Simulation summary

Task: estimate the PBE result for ordered GeTe0.25Se0.75 (R3m) (under uniaxial strain of +3.6% in the [0001] direction) (remark: doubtful).
Answer: total energy per atom referenced to zero strain 2.106 meV per atom

Task: estimate the optB88-vdW result for beta-lutetium pyrosilicate (+1% (001) biaxial strain).
Answer: calculated band gap Eg 4.69 eV
In experiments on unstrained Lu2Si2O7 (C2/m), the optical gap is 7.15 eV (10 K, exciton peak in synchrotron VUV luminescence excitation).

Q: What does GFN1-xTB (tight binding) give for C4NbSi3 (P3m1)?
A: The volume per atom is 11.9 Å³/atom.

Task: estimate the SevenNet-l3i5 (machine-learned potential) result for Mo2N3V (R32).
Answer: lowest zone-center optical phonon frequency (negative if imaginary) 61.26 cm⁻¹

Task: estimate the LDA result for indium(III) antimonide (Fm-3m) (lattice fixed to that of InAs).
Answer: compression modulus 143 GPa
In the lab, unstrained InSb (F-43m) shows a bulk modulus of 48.1 GPa (single crystal, 0 K, ultrasonic pulses).

Task: estimate the RPBE result for strontium zirconium selenide (P6_3/mmc) (under 1 GPa) (remark: doubtful).
Answer: mean density of states in a window of roughly ±0.2 eV centred on EF 0.205 states/eV per atom

Task: estimate the LDA result for AgAuIn2 (Cmmm).
Answer: mean density of states in a window of roughly ±0.2 eV centred on EF 0.288 states/eV per atom and Fermi-surface average of vF 10.43 10⁵ m/s

Q: What does MACE-MPA-0 (machine-learned potential) give for ScCa2TaO6 (Pmm2)?
A: The heat of formation is -3.23 eV atom⁻¹.

Task: estimate the PBEsol result for TaNbCN (Pm) (+1% biaxial strain in the (001) plane).
Answer: volume per atom 11.1 Å³/atom

Q: What does r2SCAN give for SnHg2SeTe2 (P-3m1)?
A: The heat of formation is -0.16 eV atom⁻¹.

Q: What does PBEsol give for lithium zinc phosphate (I-4) (under uniaxial strain of -2% in the [001] direction)?
A: The ⟨ε⊥⟩ is 0.869 %.

Task: estimate the r2SCAN result for Al2O6PbTi (R32).
Answer: heat of formation -2.63 eV atom⁻¹

Q: What does PET-OMAD-S (machine-learned potential) give for Co6Ge6Mg (P6/mmm) (-3% (0001) biaxial strain)?
A: The volume per atom is 12.1 Å³/atom.
In experiments on unstrained Co6Ge6Mg (P6/mmm), the volume is 13.27 Å³/atom (diffraction).

Q: What does MACE-MPA-0 (machine-learned potential) give for HfNTa (P4/nmm)?
A: The second-order elastic constant C44 is 55.52 GPa, the isotropic Poisson ratio (VRH) is 0.356, the vL (polycrystal) is 4.421 km/s, the transverse elastic wave velocity in the polycrystal is 2.091 km/s and the θD from elastic constants is 287.1 K.

Q: What does PBE give for V2TaNbO8 (C222) (-3% biaxial strain in the (001) plane)?
A: The longest center-to-vertex distance in the O coordination polyhedron is 2.048 angstrom and the strain perpendicular to the (001) plane is 3.220 %.

Task: estimate the SevenNet-0+D3(BJ) (machine-learned potential) result for a sheet of zirconium(IV) sulfide (-2% in-plane biaxial strain) (remark: without LO-TO splitting).
Answer: highest optical phonon frequency at Γ 324 cm⁻¹

Q: What does MACE-MPA-0 (machine-learned potential) give for Co4MgO5 (I-4)?
A: The lowest zone-center optical phonon frequency (negative if imaginary) is 131.2 cm⁻¹.

Task: estimate the optB86b-vdW+U result for spinel zinc chromite (+2.4% (001) biaxial strain) (remark: not the ground state).
Answer: maximum spin magnetic moment on a single atom 2.938 Bohr magnetons

Task: estimate the PBE result for InK2Tl (F-43m).
Answer: mean density of states in a window of roughly ±0.2 eV centred on EF 0.258 states/eV per atom and Fermi-surface average of vF 5.498 10⁵ m/s

Task: estimate the MACE-MPA-0 (machine-learned potential) result for HfO6Sr2Ti (I4/m).
Answer: lowest zone-center optical phonon frequency (negative if imaginary) -39.66 cm⁻¹

Task: estimate the PBE+D3 result for Li2N2O3S3 (C2) (under uniaxial strain of -1% in the [100] direction).
Answer: volume per atom 13.7 Å³/atom

Task: estimate the PW91 result for a sheet of IMgPZn (in-plane uniaxial ε = +2%, ⊥ shortest lattice translation) (remark: doubtful).
Answer: electron affinity 2.18 eV

Q: What does PET-OMat-S (machine-learned potential) give for Ag2CuIn (P3m1)?
A: The volume per atom is 18.3 Å³/atom.

Task: estimate the SevenNet-l3i5 (machine-learned potential) result for β-brass (CuZn) (Pm-3m).
Answer: volume per atom 13.0 Å³/atom
Experimentally, it has a volume of 12.77 Å³/atom (diffraction).

Q: What does PET-OMat-S (machine-learned potential) give for CoPd (R-3m)?
A: The total-energy difference E − E_P3m1 is 42.08 meV per atom.

Q: What does rev-vdW-DF2 give for BeCu2SiC2 (P-6m2)?
A: The density ρ is 4.915 g cm⁻³, the mean nearest-neighbour (NN) spacing is 1.965 angstrom, the lattice parameter a is 3.112 angstrom, the length of lattice vector c is 7.583 angstrom and the average distance from the Cu site to its 6 nearest neighbors is 2.303 angstrom.

Q: What does PBE give for C2GePb3 (P3m1) (+1.5% (0001) biaxial strain)?
A: The calculated band gap Eg is 0.00 eV.

Q: What does CHGNet 0.3.0 (machine-learned potential) give for ordered Sc0.6In0.4N (R-3m) ((0001) in-plane biaxial strain of +1.6%, no out-of-plane cell relaxation)?
A: The total energy per atom referenced to zero strain is 6.219 meV per atom and the average in-plane normal stress (+ tensile, − compressive) is 5.031 GPa.

Q: What does optB86b-vdW give for CrReS4 (P-6m2)?
A: The mean density of states in a window of roughly ±0.2 eV centred on EF is 0.663 states/eV per atom.

Q: What does GFN1-xTB (tight binding) give for CuPt-ordered GaP0.5As0.5 (R3m)?
A: The second-order elastic constant C44 is 30.40 GPa, the isotropic Poisson ratio (VRH) is 0.273, the Vickers hardness (empirical model) is 5.076 GPa, the vL (polycrystal) is 4.949 km/s, the transverse elastic wave velocity in the polycrystal is 2.765 km/s and the θD from elastic constants is 321.5 K.

Task: estimate the AM05 result for gold.
Answer: volume per atom 16.9 Å³/atom
Experiment gives Au (Fm-3m) a volume of 16.88 Å³/atom (293 K, diffraction).

Task: estimate the revPBE result for a sheet of SSe5Sn3 (+3% in-plane biaxial strain) (remark: doubtful).
Answer: electron affinity 5.34 eV